Computed values

compound; symmetry; case; theory; remark; calculated lowest direct bandgap [eV]; observed
chalcopyrite CuGaS2; I-42d; on the r2SCAN structure; r2SCAN0; -; 3.10; band gap = 2.5 eV (chalcopyrite)
wadeite-type potassium tetrasilicate; -; -; rev-vdW-DF2; -; 5.04; -
orthorhombic Ba3Ho2P4S16; Pbcn; single point on the r2SCAN geometry; HSE06 hybrid DFT; 4f levels left out; 3.42; -
tetragonal Sr2ZnSn2OS6; P-42_1m; single point on the r2SCAN geometry; DD-RSH-CAM with spin-orbit coupling; -; 3.97; band gap = 3.52 eV
Cs2CuNbSe4; Fddd; on the r2SCAN+rVV10 structure; B3LYP; -; 3.31; -
defect stannite HgIn2Te4; -; r2SCAN+rVV10 optimized structure; HLE17; -; 0.86; band gap = 0.9 eV (defect stannite, single crystal, 300 K, direct, E perpendicular to c, electroreflectance)
rock-salt manganese(II) oxide; -; at the r2SCAN+U geometry; HSE06 hybrid DFT; -; 3.56; -
Eu2W3O12; C2/c; -; r2SCAN meta-GGA; -; 0.64; -